Calculated properties

Q: What does MS2 give for ordered Cd$_{0.5}$Hg$_{0.5}$Se (space group No. 115)?
A: The V/N is 29.0 Å³ per atom.

Q: What does DFT (PBE) give for Hf$_{2}$Ni$_{2}$GeSi$_{3}$ (space group No. 6) (+1% axial strain in the [100] direction)?
A: The V/N is 16.5 Å³ per atom.

Q: What does DFT (PBEsol) give for WCs₂Br₃I₃ (space group R3m)?
A: The V/N is 36.7 Å³ per atom.

Task: estimate the RPBE result for cubic PbHfO$_{3}$ (space group No. 221).
Answer: V/N 14.7 Å³ per atom
Experiment gives PbHfO3 (Pbam) a volume of 13.97 Å³/atom (diffraction).

Q: What does BKS (force field) give for SiO$_{2}$ (space group No. 141)?
A: The V/N is 8.2 Å³ per atom.
In experiments on SiO2 (P3221), the volume is 12.54 Å³/atom (diffraction).

Task: estimate the SevenNet-0 (machine-learned potential) result for AuNiSe$_{2}$ (space group No. 38) (under 6 GPa pressure).
Answer: V/N 20.4 Å³ per atom

Task: estimate the r2SCAN+rVV10 result for In2Ga2N3Sb (space group P3m1).
Answer: V/N 17.0 Å³ per atom

Q: What does r2SCAN meta-GGA give for HfVMnOs (space group No. 216)?
A: The V/N is 14.5 Å³ per atom.

Task: estimate the PET-OMat-S (machine-learned potential) result for TiZnGa$_{2}$ (space group No. 123) (+1% axial strain in the [001] direction).
Answer: V/N 15.5 Å³ per atom

Q: What does DFT (PBEsol) give for CeRu₂Si₂ (space group I4/mmm) (-3% uniaxial deformation along [100])?
A: The V/N is 16.4 Å³ per atom.
In experiments on unstrained CeRu2Si2 (I4/mmm), the volume is 17.15 Å³/atom (diffraction).

Q: What does DFT (PBE) give for CuGaSi (space group No. 129) (-1.5% isotropic strain within the (001) plane)?
A: The V/N is 16.2 Å³ per atom.

Task: estimate the r2SCAN meta-GGA result for AlTiBi₂O₆ (space group Fm3̄m).
Answer: V/N 11.4 Å³ per atom

Task: estimate the SCAN result for zinc blende AlSb.
Answer: V/N 29.4 Å³ per atom
In the lab, it shows a volume of 28.86 Å³/atom (diffraction).

Task: estimate the PET-OMAD-S+D3(BJ) (machine-learned potential) result for ordered Ga$_{0.4}$Al$_{0.6}$Sb (space group No. 44).
Answer: V/N 27.9 Å³ per atom

Q: What does DFT (PBE) give for La2AlFeO6 (space group P4/mmm)?
A: The V/N is 11.3 Å³ per atom.

Task: estimate the MACE-MPA-0 (machine-learned potential) result for BaCaSn$_{2}$O$_{6}$ (space group No. 38).
Answer: V/N 14.2 Å³ per atom

Q: What does SevenNet-l3i5 (machine-learned potential) give for Fe3SSe2 (space group P-6m2)?
A: The V/N is 14.4 Å³ per atom.

Task: estimate the vdW-DF-cx result for AgInSeS (space group No. 24).
Answer: V/N 26.3 Å³ per atom

Q: What does DFT-LDA give for ReSeTe (space group No. 164) (remark: doubtful: it relaxed to a cell whose proportions differ from the given one's by over 8%)?
A: The V/N is 21.2 Å³ per atom.

Task: estimate the rev-vdW-DF2 result for SiAsI (space group No. 156).
Answer: V/N 25.5 Å³ per atom

Task: estimate the DFT (PBEsol) result for GeSi$_{7}$C$_{7}$Sn (space group No. 156) (+1% axial strain in the [0001] direction).
Answer: V/N 12.0 Å³ per atom

Task: estimate the DFT (PBEsol) result for Ta$_{5}$Nb (space group No. 10).
Answer: V/N 17.7 Å³ per atom

Q: What does DFT (PBE) give for K2PbSnBr6 (space group P4/mmm) (at 1 GPa)?
A: The V/N is 39.6 Å³ per atom.

Q: What does LDA+U give for CaMgZn$_{4}$As$_{4}$ (space group No. 10) (-3.6% isotropic strain within the (001) plane)?
A: The V/N is 17.6 Å³ per atom.

Q: What does r2SCAN+rVV10 give for TiGe (space group No. 216)?
A: The V/N is 24.4 Å³ per atom.

Task: estimate the DFT (PBE) result for TaNb$_{3}$As$_{2}$Bi$_{2}$ (space group No. 8).
Answer: V/N 20.4 Å³ per atom

Task: estimate the GFN1-xTB (tight binding) result for Ga$_{5}$AlN$_{6}$ (space group No. 8) (+1.5% isotropic strain within the (001) plane).
Answer: V/N 13.1 Å³ per atom

Task: estimate the GFN1-xTB (tight binding) result for Sn$_{2}$Si$_{3}$CGe$_{4}$ (space group No. 160) (under 6 GPa pressure).
Answer: V/N 20.4 Å³ per atom

Q: What does PET-MAD-S 1.6 (machine-learned potential) give for Y$_{3}$SiF$_{5}$ (space group No. 189)?
A: The V/N is 17.5 Å³ per atom.

Task: estimate the DFT (PBEsol) result for InB$_{3}$P$_{4}$ (space group No. 215).
Answer: V/N 14.6 Å³ per atom

Q: What does MACE-MPA-0+D3(BJ) (machine-learned potential) give for In$_{5}$GaAs$_{2}$P$_{4}$ (space group No. 1) (-2% axial strain in the [010] direction)?
A: The V/N is 25.5 Å³ per atom.

Task: estimate the SevenNet-l3i5 (machine-learned potential) result for PbTiO$_{2}$Se (space group No. 123).
Answer: V/N 16.7 Å³ per atom